First-principles data

formula  symmetry  system  functional  result  measured
MgAl2O4  Cmcm  Ga substituting for Al, 1 in 20  r2SCAN meta-GGA  computed largest eigenvalue gap in the neighborhood of the Fermi level 5.904 eV; computed electronic gap between occupied and empty levels 5.904 eV  -
ScIn2AlN4  P2/m  -  DD-r2SCANH  computed largest eigenvalue gap in the neighborhood of the Fermi level 2.324 eV; computed electronic gap between occupied and empty levels 2.324 eV  -
beta-bismuth(I) iodide  C2/m  neutral I vacancy (V_I) (site 1 of 2), 24-atom cell  r2SCAN+D3(BJ)  computed largest eigenvalue gap in the neighborhood of the Fermi level 0.406 eV; computed electronic gap between occupied and empty levels 0.273 eV  undoped BiI (C2/m): band gap = 0.09 eV (ARPES)
rutile SnO2  P42/mnm  As substituting for O, 3.12% As  HSE06 hybrid DFT  computed largest eigenvalue gap in the neighborhood of the Fermi level 1.074 eV; computed electronic gap between occupied and empty levels 1.074 eV; total spin magnetic moment of the cell 1 μB; maximum site-projected spin moment 0.482 μB  undoped SnO2 (P42/mnm): band gap = 3.6 eV (bulk)